Calculated properties

Q: What does DFT-PBEsol give for AlGa6N2As5 [Cm, no. 8] (-1.2% uniaxial strain parallel to [010])?
A: The volume per atom is 19 Å³/atom.

Task: estimate the PET-OMAD-S+D3(BJ) (machine-learned potential) result for C6H4N2Se [P2_1/c, no. 14] (external pressure of 6 GPa).
Answer: volume per atom 9 Å³/atom
Measurements on C6H4N2Se (P21/c) at ambient pressure find a volume of 12.63 Å³/atom (291 K, diffraction).

Task: estimate the rev-vdW-DF2 result for TeAsI [P2_1/m, no. 11] (ε_biax = +2.4% in the (100) plane).
Answer: reciprocal of the direction-averaged inverse hole effective mass 0.490 m₀, strain-induced change in total energy 5.596 meV atom⁻¹ and average in-plane stress (tensile positive) 1.118 GPa

Q: What does rev-vdW-DF2 give for FeMnSe2 [P-4m2, no. 115]?
A: The net magnetic moment μ is 0.7 μ_B/atom.